Calculated properties

formula; symmetry; system; experimental value; functional; V/N [Å³/atom]
BaZrSnO5; Cm; -; -; r2SCAN; 15.0
η-AuSn4; #68; no spin; AuSn4 (Aea2): volume 24.84 Å³/atom (diffraction); r2SCAN; 25.5
orthorhombic Lu2NiO5; #71; -; -; r²SCAN+U; 13.5
orthorhombic Cu3FeO3; #29; -; -; r²SCAN+U; 13.7
NiAu2As2; P-3m1; -; -; r²SCAN+rVV10; 16.5
Ru6W4O27; C2/m; -; -; r²SCAN+U; 20.9
triclinic Cu2ZrO4; #2; -; -; r2SCAN; 11.0
monoclinic LaAlZrO5; #5; -; -; r2SCAN; 11.4